Computed values

formula  space group  system  functional  calculated band gap [eV]  measured
Al$_{4}$Se$_{3}$S$_{2}$  C2/m, No. 12  -  TM  0.00  -
MgZrPdHg  F$\bar{4}$3m, No. 216  -  DFT-r2SCAN  0.00  -
Ta$_{2}$PdS$_{6}$  C2/m, No. 12  ε$_{biax}$ = +1.5% in the (001) plane  HSE06+D3(BJ)  0.43  Ta2PdS6 (C2/m): band gap = 0.82 eV (nanostructure, 3 layers)
β-tellurium dioxide  Pbca, No. 61  ε$_{biax}$ = -4.5% in the (001) plane  HSE06+D3  3.27  unstrained TeO2 (Pbca): optical gap = 3.7 eV (optical absorption)